Simulation summary

yttrium orthoniobate (P2/c) by PBE0@PBE → calculated bandgap energy 6.11 eV [measured: YNbO4 (C2/c): band gap 4.1 eV (powder, absorption edge and luminescence excitation)]